DFT results

GdRu2B2(110) surface (#70) by DFT-r2SCAN -> work function 4.5 eV
beta-pyrochlore CsW2O6(110) surface by DFT-r2SCAN -> surface energy 0.7 J/m2
Al28C21P (#146), no spin by DFT-r2SCAN -> calculated band gap 0.0 eV
Pd2AuH2(001) surface (#139) by DFT-r2SCAN (remark: on (001), nearest to Pd) -> barrier to splitting gaseous H2 in r2SCAN 0.09 eV, energy of H2's fragments side by side in r2SCAN -0.25 eV
BaNiGe (#62), F in an interstitial position (F(i)) by DFT-r2SCAN -> binding energy of one added F atom 4.54 eV, volume that one added F atom takes up 13.4 Å³, change of the cell's net moment with one F atom added 0.00 μB
ordered Sr0.5Ca0.5Al2 (#216) by r2SCAN, from the Fermi surface -> mean plasma frequency 5.63 eV
Gd3Y5O12 (P1), neutral Y vacancy by DFT-r2SCAN -> change of the net moment by a vacancy -1 μB
Ti4VN4(001) surface (#87) by DFT-r2SCAN -> adsorption energy of F by r2SCAN -1.929 eV
cristobalite-type BAsO4 (I-4) by DFT-r2SCAN -> volume 11 Å³/atom; vs observed: volume = 11.26 Å³/atom (diffraction)
ordered CdGeSb0.5P1.5 (#5) by r2SCAN+rVV10 -> calculated least direct gap 0.69 eV
CdMnI4(100) surface (#12) by band alignment (HSE06, as a correction to r2SCAN+rVV10) -> limiting barrier from CdTe by HSE06 0.27 eV, barrier for holes from CdTe by HSE06 at the most stable face 0.83 eV, barrier for electrons from CdTe by HSE06 at the most stable face 0.27 eV
L10 VPt(102) surface by DFT-r2SCAN -> work function 4.4 eV
Ba3Pb2O7 (I4/mmm) by DFT-r2SCAN -> volume 17 Å³/atom
TlAgTe(100) surface (#62) by DFT-r2SCAN -> surface energy 0.2 J/m2
MgHgSeS (R3m), interstitial Zn by a hydrogen-like model (on r2SCAN+rVV10's band mass) (remark: a hydrogen-like estimate) -> defect's donor level, below the conduction-band bottom 0.01 eV, defect's deepest level, from the nearer band edge 0.04 eV
Tl3TaSe2S2 (#113) by DFT-HSE06 -> calculated band gap 3.0 eV
cementite-type Cr3C by DFT-r2SCAN -> volume 10 Å³/atom
chalcopyrite CuInSe2 by r2SCAN+rVV10 -> net moment 0.0 μB/atom
Cs2PtC2H2 (#12) by DFT-r2SCAN -> volume 22 Å³/atom
Fe3Co3Si2(01-18) surface (#160) by DFT-r2SCAN -> surface energy 2.4 J/m2
AgHg2BSe4 (#82) by r2SCAN+rVV10 -> energy of formation -0.2 eV/atom
Ta5W (#12) by r2SCAN+rVV10 -> shear modulus 76 GPa, Young's modulus 204 GPa
Fe5Pt6Ge (#71), neutral missing Fe atom (VFe), Fe-rich by DFT-r2SCAN -> defect formation energy 0.8 eV
Zr5Mo (#12) by DFT-r2SCAN -> shear modulus 41 GPa, Young's modulus 108 GPa
Ta2Al3 (C2/m) by DFT-r2SCAN -> spin polarisation of the current, negative for the minority spin 0.00 %, lowest plasma frequency of any direction 3.06 eV, highest plasma frequency of any direction 4.57 eV, resistivity times mean free path 16.4 10⁻¹⁶ Ω m², resistivity times mean free path, along the best axis 13.4 10⁻¹⁶ Ω m², resistivity times mean free path, along the worst axis 24.6 10⁻¹⁶ Ω m²
ordered Ga0.5Al0.5Bi (#122) by r2SCAN+rVV10 -> elongation of the equilibrium shape 1.05, flatness of the equilibrium shape 1, mean surface energy of the equilibrium shape 0.565 J/m², formation energy of a 5 nm particle 0.162 eV per atom, sphericity of the equilibrium shape 0.94
ordered Mg0.5Cd0.5Te (#115), Bi atom occupying a Te lattice site (BiTe) by r2SCAN+rVV10, against HSE06's band edges -> defect's donor level, below the conduction-band bottom 1.94 eV, defect's acceptor level, above the valence-band top 0.93 eV, defect's deepest level, from the nearer band edge 0.93 eV
Tl2TiTeO6 (#146) by r2SCAN+rVV10 -> bulk modulus 42 GPa
Co4Ni3 (#139) by DFT-r2SCAN -> net moment 1.4 μB/atom
TaRuB (#51) by r2SCAN+rVV10 -> bulk modulus 313 GPa
ordered MoTe0.5Se1.5 (#156) by r2SCAN+rVV10 -> bulk modulus 48 GPa
calcite-type AlBO3, gap: HSE06, wavelength: 193, thickness: 500 by r2SCAN with independent particles and HSE06's gap, at 193 nm -> refractive index at 193 nm, if that lies below the direct gap 1.85, birefringence at 193 nm, if that lies below the direct gap 0.091